Calculated properties

Compound; Symmetry; System; Theory; Volume [Å³/atom]; observed
Y3Sc2InN6; P4/mmm, #123; -; PET-MAD-S 1.6 (machine-learned potential); 13.4; -
TiNiGe; Pnma; -; PET-OMAD-S (machine-learned potential); 13.5; -
LiMgLaPd2; I-4m2, #119; uniaxial strain ε = +1.6% along [100]; vdW-DF-cx; 20.3; -
Ta6MoRh; Cmmm, #65; -; LDA; 16.3; -
HfTiWPd; P4mm, #99; -; GGA-PBEsol; 16.6; -
WSSe; C2/m; -; GFN1-xTB (tight binding); 17.0; -
MgGa2SnAs4; I-42m, #121; -; PBE0; 25.1; -
Rh7Al; Fm-3m, #225; -; GFN1-xTB (tight binding); 13.5; -
MgIn2HfO6; R3, #146; -; r²SCAN; 12.1; -
BeCdSn2SbAs3; Cm, #8; (001) in-plane biaxial strain of -3.6%; HISS; 25.0; -
RuSn2; I4/mcm, #140; -; SevenNet-0 (machine-learned potential); 20.2; volume 19.37 Å³/atom (diffraction)
CdHg2ZnTe3S; Cm; -; r²SCAN; 31.1; -
TaMoSi; Cmcm, #63; -; MACE-MPA-0 (machine-learned potential); 15.5; -
ZrPdGeSi; Pmn2_1, #31; -; HSE; 16.5; -
MnP-type PtGe; -; (001) in-plane biaxial strain of -1.5%; HSE12s; 15.9; unstrained PtGe (Pnma): volume 16.14 Å³/atom (diffraction)
ZrTi5Ga2N2; Amm2; -; PET-MAD-S 1.6 (machine-learned potential); 14.1; -